Calculated properties

crystal & symmetry & system & experimental value & theory & remark & volume [Å3/atom] \\
\hline
In$_3$Al$_2$BSb$_6$ & P3m1 & - & - & GGA-PBEsol & - & 30 \\
AgCu5 & P-62m & - & - & HISS & - & 13 \\
Zr3TaGa2 & P-3m1 & - & - & r²SCAN & - & 19 \\
Ga$_2$AlPAs$_2$ & Imm2 & -1% equibiaxial strain in (010) & - & GGA-PBEsol & - & 22 \\
In$_3$GaTeS$_3$ & Pm & +0.5% equibiaxial strain in (001) & - & GGA-PBEsol & - & 25 \\
Ba$_2$MgSeO$_6$ & Fm$\bar{3}$m & +2.4% equibiaxial strain in (001) & - & OFR2 & - & 13 \\
CaZn$_2$O$_3$ & Immm & external pressure of 10 GPa & - & MACE-MPA-0 (machine-learned potential) & - & 11 \\
TiNi3 & Pmmn & - & TiNi3 (P63/mmc): volume 11.67 Å³/atom (diffraction) & r2SCAN-L & - & 12 \\
SiH$_8$ & I$\bar{4}$m2 & external pressure of 1 GPa & - & r2SCAN+D3(BJ) & doubtful: two programs disagree under rev-vdW-DF2 & 9 \\
6H-Ba$_4$Ta$_2$O$_9$ & P6$_3$/m & [1$\bar{1}$00] axis strained uniaxially by +1.2% & unstrained Ba4Ta2O9 (P63/m): volume 17.83 Å³/atom (diffraction) & HSE & - & 18 \\
purple plague (AuAl2) & Fm-3m & +1% biaxial strain in the (111) plane & unstrained AuAl2 (Fm-3m): volume 18.00 Å³/atom (diffraction) & BEEF-vdW & - & 19 \\
SmTi2GaN & P4/mmm & at 3 GPa & - & PET-OMat-S (machine-learned potential) & - & 17 \\